First-principles data

Calculations on substitutional Cd on the Pd site (CdPd) in Y₄Pd₂Ag (space group R-3m, no. 166) (1-in-8 replacement) with PBEsol yield a density of states within about 0.4 eV of the Fermi level of 0.878 states/eV per atom.
Calculations on a neutral Ga monovacancy (v_{Ga}) in V₂CoGa (space group P4/mmm, no. 123) (supercell of 32 atoms) with SOGGA11 yield a density of states within about 0.4 eV of the Fermi level of 1.265 states/eV per atom.
With HSEsol, we obtain for a neutral Sb vacancy in Ba5SbP2 (space group Fmmm) (32-atom cell) a density of states within about 0.4 eV of the Fermi level of 0.466 states/eV per atom.
Calculations on a neutral Al vacancy (site 1 of 2) in Ag2Al (space group Cm) (36-atom cell) with PBEsol yield a density of states within about 0.4 eV of the Fermi level of 0.289 states/eV per atom.
Calculations on substitutional Mn on the vanadium site (Mn_{V}) (site 2 of 3) in V₅Cr (space group Cmmm, no. 65) (10% Mn substitution) with r²SCAN yield a density of states within about 0.4 eV of the Fermi level of 1.123 states/eV per atom.
With r2SCAN+D3(BJ), we obtain for substitutional W on the Ta site (WTa) (12-fold site) in Ta₃B₂ (space group P4/mbm, no. 127) (1-in-18 replacement) a density of states within about 0.4 eV of the Fermi level of 0.235 states/eV per atom.
With r²SCAN, we obtain for Ti₉Al₃CN₂ (space group P-3m1, no. 164) a density of states within about 0.4 eV of the Fermi level of 0.863 states/eV per atom and an energy of mixing from Ti3AlN and Ti3AlC in the Pm-3m structure of -0.106 meV/atom.
With vdW-DF3-opt1, we obtain for substitutional Zr on the Ta site (ZrTa) in TaCo₂Cu (space group P4/mmm, no. 123) (1-in-8 replacement) (remark: doubtful: the average over energy may be far from the value at the Fermi level itself, and can even change the other way) a density of states within about 0.4 eV of the Fermi level of 0.404 states/eV per atom.
Calculations on substitutional Sr on the Ba site (SrBa) in BaRh₂Zn₂ (space group I4/mmm, no. 139) (1-in-5 replacement) with BEEF-vdW yield a density of states within about 0.4 eV of the Fermi level of 0.534 states/eV per atom.
With LDA, we obtain for substitutional Au on the Ir site (AuIr) in Hf₃Ir₂CuAl₃ (space group P31m, no. 157) (1-in-6 replacement) a density of states within about 0.4 eV of the Fermi level of 0.343 states/eV per atom.
With r²SCAN, we obtain for a neutral Ge-on-Ir antisite (site 2 of 3) in Y2Ir4GeSi3 (space group P-4m2) (30-atom cell) a density of states within about 0.4 eV of the Fermi level of 0.432 states/eV per atom.
Calculations on substitutional Sc on the Ru site (ScRu) in L12 NbRu₃ (space group Pm-3m, no. 221) (1-in-24 replacement) with HSE06 yield a density of states within about 0.4 eV of the Fermi level of 0.843 states/eV per atom.
Calculations on a neutral Mo monovacancy (VMo) in MoCuAl₂ (space group Cmmm, no. 65) (supercell of 32 atoms) with r2SCAN+rVV10 yield a density of states within about 0.4 eV of the Fermi level of 0.338 states/eV per atom.
With PBEsol, we obtain for SrCa₃Au₄ (space group P4/mmm, no. 123) a density of states within about 0.4 eV of the Fermi level of 0.605 states/eV per atom.
Calculations on Mg substituting for In (12-fold site) in DyCoIn5 (space group P4/mmm) (1 in 20) with PBEsol yield a density of states within about 0.4 eV of the Fermi level of 1.027 states/eV per atom, a spin polarisation near the Fermi level of -60.22 %, a net spin moment of the cell of 18.67 μB and a largest spin moment on one atom of 4.676 μB.
Calculations on Ta₃Nb₃W₂C₄ (space group P3m1, no. 156) with HISS yield a density of states within about 0.4 eV of the Fermi level of 0.270 states/eV per atom.
Calculations on a neutral Pt monovacancy (VPt) (next to 4 Se and 2 Te) in Pt₂Se₃Te (space group P1, no. 1) (supercell of 36 atoms) with HSE06+D3(BJ) yield a density of states within about 0.4 eV of the Fermi level of 0.172 states/eV per atom.
Calculations on substitutional La on the Ca site (LaCa) in Ca₂RuZn₃ (space group R-3m, no. 166) (1-in-8 replacement) with HSE06 yield a density of states within about 0.4 eV of the Fermi level of 0.433 states/eV per atom.
Calculations on Ti substituting for Sn in Ag2InSnTe4 (space group I-42m) (1 in 4) with r2SCAN+rVV10 yield a density of states within about 0.4 eV of the Fermi level of 0.233 states/eV per atom, a spin polarisation near the Fermi level of 12.25 %, a net spin moment of the cell of 1.075 μB and a largest spin moment on one atom of 0.956 μB.
With PBEsol, we obtain for Fe6CoNi3 (space group P4mm) a density of states within about 0.4 eV of the Fermi level of 1.109 states/eV per atom, a spin polarisation near the Fermi level of -5.73 %, a shear modulus (Hill average) of 68.97 GPa, a Young's modulus (Hill average) of 185.6 GPa, an elastic constant C11 of 380.3 GPa and an elastic constant C12 of 50.10 GPa.
With EV93, we obtain for NiIn₂Te₄ (space group I-4, no. 82) a density of states within about 0.4 eV of the Fermi level of 0.787 states/eV per atom.
Calculations on P substituting for Se in MoCu3Se4 (space group P-43m) (1 in 16) with r²SCAN yield a density of states within about 0.4 eV of the Fermi level of 0.623 states/eV per atom.
With optB88-vdW, we obtain for Sr5Ag3 (space group Fmmm) a density of states within about 0.4 eV of the Fermi level of 0.679 states/eV per atom.
Calculations on substitutional As on the Sb site (AsSb) in In₄N₂PSb (space group Amm2, no. 38) (1-in-4 replacement) with MVS yield a density of states within about 0.4 eV of the Fermi level of 0.097 states/eV per atom.
Calculations on a neutral W monovacancy (VW) in WRu₃Si₂ (space group P4/mmm, no. 123) (supercell of 24 atoms) with r²SCAN yield a density of states within about 0.4 eV of the Fermi level of 0.432 states/eV per atom.
Calculations on a neutral N monovacancy (VN) (site 5 of 6) in Cr₃HfTi₂N₆ (space group P3m1, no. 156) (supercell of 48 atoms) with HSE06 yield a density of states within about 0.4 eV of the Fermi level of 0.185 states/eV per atom, a spin polarisation near the Fermi level of -23.08 %, a net spin moment of the cell of 29.23 μB and a largest spin moment on one atom of 2.589 μB.
With r²SCAN, we obtain for Ta₂Cr (space group I4/mmm, no. 139) a density of states within about 0.4 eV of the Fermi level of 1.065 states/eV per atom.
Calculations on LaAgZn2 (space group Pnma) with r²SCAN yield a density of states within about 0.4 eV of the Fermi level of 0.667 states/eV per atom.
Calculations on a neutral Ag-on-Pt antisite defect (AgPt) (site 3 of 3) in Pt₅AgZn₄ (space group P4/mmm, no. 123) (supercell of 40 atoms) with r2SCAN+SOC yield a density of states within about 0.4 eV of the Fermi level of 0.242 states/eV per atom.
Calculations on Hf2Ir2Co2InAl (space group P-4m2) with BEEF-vdW yield a density of states within about 0.4 eV of the Fermi level of 0.389 states/eV per atom, a spin polarisation near the Fermi level of 47.36 % and a largest spin moment on one atom of 1.016 μB.
With PBEsol, we obtain for a neutral Al monovacancy (VAl) (site 3 of 3) in Al₅N₄P (space group I-4m2, no. 119) (supercell of 50 atoms) a density of states within about 0.4 eV of the Fermi level of 0.133 states/eV per atom.
Calculations on Fe3Ge (space group Pm-3n) with r²SCAN yield a density of states within about 0.4 eV of the Fermi level of 0.432 states/eV per atom, a spin polarisation near the Fermi level of -34.92 % and a largest spin moment on one atom of 2.813 μB. Measurements on Fe3Ge (Pm-3m) find an ordered moment of 2.2 μB (for Fe, magnetization and Mossbauer spectroscopy).